First-principles data

When Os2Si3 (Ru2Si3 type, orthorhombic, Pbcn) is measured, the band gap is 2.3 eV (300 K, direct). r²SCAN predicts that Os2Si3 in P-4c2 has a calculated least direct gap of 0.96 eV.

r²SCAN predicts that PdInF<sub>5</sub> in C222<sub>1</sub>, #20 has a calculated least direct gap of 1.54 eV.

When TlInSe2 (I4/mcm) is measured, the smallest direct gap is 1.36 eV (TlSe type, single crystal, forbidden direct transition, extrapolated to zero pressure, optical absorption), the band gap is 1.22 eV (single crystal, 300 K, indirect) and the density is 7.18 g/cm³ (tetragonal, single crystal, 293 K). HSE06+D3 predicts that TlInSe<sub>2</sub> in I4/mcm, #140 has a calculated least direct gap of 0.93 eV, a calculated band gap with spin-orbit coupling of 0.72 eV, a density of 7.46 g/cm³ and an energy above competing phases of -48 meV/atom.

In the lab, CdSe (F-43m) shows a band gap of 1.7 eV (zincblende, 300 K) and a band gap of 1.67 eV (zincblende). HSE06 predicts that cubic CdSe in F-43m, #216 has a calculated least direct gap of 1.52 eV and a calculated band gap with spin-orbit coupling of 1.39 eV.

HSE06 gives Pd3TiO5 in P2/m a calculated least direct gap of 0.96 eV, a density of 7.09 g/cm³ and an energy above competing phases of 38 meV/atom.

When CsCuHfS3 (Cmcm) is measured, the band gap is 1.7 eV (powder, diffuse reflectance). HSE06 predicts that CsCuHfS<sub>3</sub> in Cmcm, #63 has a calculated least direct gap of 1.67 eV and a calculated band gap with spin-orbit coupling of 1.67 eV.

HSE06 predicts that Tl<sub>2</sub>YOsO<sub>7</sub> in Cmmm, #65 has a calculated least direct gap of 0.84 eV.

r2SCAN+U gives Ga<sub>3</sub>VO<sub>6</sub> in C2/c, #15 a calculated least direct gap of 1.79 eV.